RPBE predicts that PtMn in P4/mmm has a net magnetic moment of 0.00 μB/atom.
PBE predicts that RuCo7 in Amm2 (+1% uniaxial strain along [010]) has a net magnetic moment of 1.40 μB/atom.
r²SCAN predicts that tetragonal cesium nickel oxide Cs2NiO2 in I4/mmm has a net magnetic moment of 0.40 μB/atom.
mBJ predicts that cubic cesium molybdenum indium fluoride CsMoIn2F6 in Fm-3m has a net magnetic moment of 0.30 μB/atom.
rev-vdW-DF2 gives CuFeOSe in P4/nmm (on the lattice of CuFeOS) a net magnetic moment of 1.06 μB/atom.
PBE+U predicts that Pb5Ti3Mn2O15 in Pmm2 has a net magnetic moment of 0.24 μB/atom.
HSEsol predicts that trigonal titanium niobium chromium nitride Ti2Nb3CrN6 in P3m1 has a net magnetic moment of 0.20 μB/atom.
HSEsol gives an isolated sheet of hafnium vanadium telluride HfVTe4 a net magnetic moment of 0.27 μB/atom.
PBE gives trigonal Pt-Co-Al compound PtCoAl in P3m1 a net magnetic moment of 0.25 μB/atom.
rVV10 gives orthorhombic Mn-Fe-Co compound MnFe2Co in Cmmm a net magnetic moment of 1.70 μB/atom.
PBE gives Fe3Ni3Si2 in Pmmm (-1% biaxial strain in the (100) plane) a net magnetic moment of 0.81 μB/atom.
PBE gives ZrTa2Co3B5 in P63/mmc a net magnetic moment of 0.00 μB/atom.
HSE06 gives tetragonal niobium chromium nitride NbCrN2 in P4/mmm a net magnetic moment of 0.58 μB/atom.
PBEsol predicts that an isolated sheet of ordered VS0.5Se1.5 has a net magnetic moment of 0.30 μB/atom.
PBEsol predicts that MnFeSn4 in I422 has a net magnetic moment of 0.57 μB/atom.
PBE+U gives monoclinic thallium manganese vanadium oxide TlMn6VO12 in C2/m a net magnetic moment of 1.21 μB/atom.
optB86b-vdW gives monoclinic CdMnPI in Cm a net magnetic moment of 0.00 μB/atom.
r²SCAN predicts that hexagonal Pd-Ni compound PdNi in P-6m2 has a net magnetic moment of 0.55 μB/atom.
PBE predicts that tetragonal indium manganese tin telluride In2MnSnTe4 in I-42m (-1.6% (001) biaxial strain) has a net magnetic moment of 0.00 μB/atom.
PBEsol predicts that rhombohedral Co-Cu-Al compound Co2CuAl2 in R-3m (-3.6% biaxial strain parallel to (0001), zero out-of-plane strain) has a net magnetic moment of 0.32 μB/atom.
PBEsol predicts that spinel Ni2GeO4 (+1.6% (001) biaxial strain) has a net magnetic moment of 0.57 μB/atom.
LDA predicts that cubic strontium nickel molybdenum selenide Sr2NiMoSe6 in Fm-3m has a net magnetic moment of 0.08 μB/atom.
rVV10 gives hexagonal Rh-Co compound RhCo in P-6m2 (+1.5% biaxial strain parallel to (11-20), zero out-of-plane strain) a net magnetic moment of 1.27 μB/atom.
revPBE predicts that cubic perovskite SrCoO3 in Pm-3m has a net magnetic moment of 0.49 μB/atom. In the lab, it shows a saturation moment per atom of 0.5 μB (cubic perovskite).